## Au<sub>2</sub>Zn<sub>2</sub>CuAgSi<sub>2</sub>Te<sub>8</sub> (#1)
r2SCAN results
bulk modulus B<sub>0</sub>: 52 GPa

## half-Heusler SnCoTa
r2SCAN results
bulk modulus B<sub>0</sub>: 180 GPa

## Ti2V2O9 (C2/c)
r2SCAN+U results
bulk modulus B<sub>0</sub>: 159 GPa

## CoZnS<sub>2</sub> (#122)
r2SCAN+rVV10 results
bulk modulus B<sub>0</sub>: 79 GPa

## molybdic anhydride (#38)
r2SCAN+rVV10 results
bulk modulus B<sub>0</sub>: 114 GPa

## zirconium(III) nitride (#194)
r2SCAN results
bulk modulus B<sub>0</sub>: 260 GPa
measured: ZrN (Fm-3m): bulk modulus 248 GPa

## YRh3O6 (C2/m)
r2SCAN results
bulk modulus B<sub>0</sub>: 145 GPa

## I-copper tungsten selenide
r2SCAN results
bulk modulus B<sub>0</sub>: 21 GPa

## Al<sub>2</sub>MgGeN<sub>4</sub> (#121)
r2SCAN results
bulk modulus B<sub>0</sub>: 189 GPa

## Zr2NbSe (P4/nmm)
r2SCAN results
bulk modulus B<sub>0</sub>: 60 GPa

## HgTe<sub>5</sub> (#154)
r2SCAN+rVV10 results
bulk modulus B<sub>0</sub>: 23 GPa

## Ti<sub>2</sub>PbGeO<sub>6</sub> (#146)
r2SCAN results
bulk modulus B<sub>0</sub>: 44 GPa

## TaWCN (Pmm2)
r2SCAN results
bulk modulus B<sub>0</sub>: 380 GPa

## Ag<sub>3</sub>O (#162)
r2SCAN+rVV10 results
bulk modulus B<sub>0</sub>: 122 GPa

## LiGeNbO<sub>5</sub> (#14)
r2SCAN+rVV10 results
bulk modulus B<sub>0</sub>: 100 GPa

## Sc<sub>5</sub>N<sub>4</sub>F (#87)
r2SCAN results
bulk modulus B<sub>0</sub>: 178 GPa

## Be<sub>12</sub>BC<sub>5</sub> (#123)
r2SCAN results
bulk modulus B<sub>0</sub>: 195 GPa

## Ti4VC5 (R-3m)
r2SCAN results
bulk modulus B<sub>0</sub>: 275 GPa

## Pb<sub>2</sub>TlNb<sub>5</sub>Te<sub>2</sub> (#123)
r2SCAN+rVV10 results
bulk modulus B<sub>0</sub>: 58 GPa

## Sc<sub>3</sub>B<sub>3</sub>N (#164)
r2SCAN results
bulk modulus B<sub>0</sub>: 163 GPa

## AlGaNi<sub>3</sub>Ge (#187)
PBEsol results
bulk modulus B<sub>0</sub>: 153 GPa

## zirconium(II) oxide (#12)
r2SCAN results
bulk modulus B<sub>0</sub>: 176 GPa

## Bi<sub>3</sub>Ga<sub>4</sub>As (#121)
r2SCAN results
bulk modulus B<sub>0</sub>: 48 GPa

## Al<sub>2</sub>CaSi<sub>2</sub>As<sub>2</sub> (#166)
r2SCAN results
bulk modulus B<sub>0</sub>: 73 GPa